Calculated properties

According to r²SCAN+D3(BJ), a two-dimensional crystal of rhombohedral GaInSeTe (R3m, #160) (1L) has a theoretical band gap of 0.77 eV.

Measurements on bulk LiGaSe2 (Pna21) find a band gap of 3.13 eV (295 K, optical transmittance). According to DFT (LDA), a rhombohedral LGSe(11-20) slab (R3m, #160) (8.1-Å-thick slab) has a theoretical band gap of 1.20 eV.

When PtK2C2 (P-3m1) is measured, a = 5.094, c = 5.227 Å (4 K, neutron powder diffraction). At the DFT-r2SCAN level, trigonal PtK2C2 (P-3m1, #164) shows a lattice constant a of 5.137 Å, a lattice constant c of 5.198 Å, a density of 4.156 g/cm³, a mean distance to the nearest neighbour of 2.105 Å and a shortest distance between two atoms of 1.269 Å.

At the DFT-PBE level, the (11-20) surface of TaNbC2 (R-3m) (9.4 Å film) shows a work function of 3.94 eV.

At the DFT-PBEsol level, the W_Mo⁰ defect (site 2 of 2) in triclinic Mo2WZr3N6 (P1, #1) (36-atom simulation cell) shows a density of states within about 0.4 eV of the Fermi level of 0.264 states/eV per atom.

According to DFT-PBE, fcc palladium (remark: doubtful) has a density of states within about 0.4 eV of the Fermi level of 1.672 states/eV per atom.

According to PBE0@PBE, the V_Si⁰ defect in rhombohedral Hf3Si3N8 (R3, #146) (28-atom simulation cell) has a theoretical widest gap near the Fermi level of 3.643 eV and a theoretical gap between filled and empty levels of 3.643 eV.

According to MACE-MPA-0 (machine-learned potential), rhombohedral Zr5CN4 (R-3m, #166) has an energy of formation of -1.60 eV per atom.

At the optB88-vdW level, monoclinic TaBiS4 (Cm, #8) (remark: doubtful) shows a density of states within about 0.4 eV of the Fermi level of 0.212 states/eV per atom.

When InP (F-43m) is measured, the longitudinal speed of sound is 5.16 km/s, the transverse speed of sound is 3.1 km/s and the Debye temperature is 322 K (referred to 0 K). According to PBE+D3, zinc-blende InP (F-43m) has a longitudinal speed of sound in a polycrystal of 4.685 km/s, a transverse speed of sound in a polycrystal of 2.555 km/s and an elastic Debye temperature of 285.0 K.

At the B3LYP level, MoSeTe (P-6m2) shows a theoretical widest gap near the Fermi level of 0.930 eV and a theoretical gap between filled and empty levels of 0.930 eV.

At the PW91 level, a (101) thin film of Zn2BaAs2 (slab thickness of about 8 Å, surface indexed in the ordered cell) shows an electron affinity of 3.80 eV.

According to MACE-MPA-0 (machine-learned potential), rhombohedral AlBi2TiO6 (R-3, #148) (remark: without LO-TO splitting) has a top optical phonon of 607 cm⁻¹.

Experimentally, undoped Mg3P2 (Ia-3) has a band gap of 1.6 eV (approximate value). At the PBE0 level, As substituting for P (site 1 of 2) in Mg3P2 (Ia-3) (1 in 16) shows a theoretical widest gap near the Fermi level of 2.881 eV and a theoretical gap between filled and empty levels of 2.881 eV.

At the DFT-PBEsol level, orthorhombic InSc3YN5 (Imm2, #44) (remark: doubtful) shows a static permittivity of 55.1.

According to DFT-PBE, the Si_N defect (next to 2 In and 4 Sc) in orthorhombic In2Sc2YN5 (Immm, #71) (10% Si doping) (remark: doubtful) has a net spin moment of the cell of 0.244 μB and a largest spin moment on one atom of 0.054 μB.